Computed values

Formula; Symmetry; System; Functional; Remark; Result; measured
tetragonal AuIrZnZr; I-4m2; -; DFT-HSE06; without LO-TO splitting; highest phonon wavenumber at q = 0 (without LO–TO splitting) 227 1/cm; -
tetragonal GeSiV; I4mm; -; rev-vdW-DF2; -; average volume per atom 14.0 Å^3/atom; -
cubic CuInZn; F-43m; -; DFT-PBEsol; -; "DOS within ~0.2 eV of E_F 0.328 states/eV per atom; mean Fermi velocity ⟨v_F⟩ 12.79 10⁵ m/s; shear modulus (VRH average) 25.27 GPa; Hill-averaged Young's modulus 68.79 GPa; c11 114.0 GPa; c12 66.93 GPa"; -
rhombohedral Te; R-3; pressure: 0.5 GPa; DFT (LDA); without LO-TO splitting; highest phonon wavenumber at q = 0 (without LO–TO splitting) 126 1/cm; Te (crystalline tellurium, P3121) at ambient pressure: highest zone-centre phonon 142 cm⁻¹ (Raman scattering)